GGA-PBEsol run on PtAu in P-6m2 finished: volume = 16.0 Å³/atom
PW91 run on 4H-Ag in P63/mmc finished: volume = 18.0 Å³/atom; vs lab value: volume = 18.04 Å³/atom (diffraction)
PET-OMat-S (machine-learned potential) run on Sr2CaReS6 in I4/m finished: volume = 23.8 Å³/atom
optB88-vdW run on B1 cadmium(II) selenide finished: volume = 24.0 Å³/atom; vs lab value: CdSe (P63mc): volume = 28.05 Å³/atom (diffraction)
MACE-MPA-0 (machine-learned potential) run on Al4N2SbP in Pm finished: volume = 16.4 Å³/atom
SevenNet-l3i5 (machine-learned potential) run on L12 Pd3Fe finished: volume = 14.8 Å³/atom
GGA-PBEsol run on NbWC2 in P4/mmm finished: volume = 10.6 Å³/atom
r²SCAN run on rock-salt lead(II) telluride in Fm-3m finished: volume = 34.9 Å³/atom; vs lab value: volume = 33.73 Å³/atom (diffraction)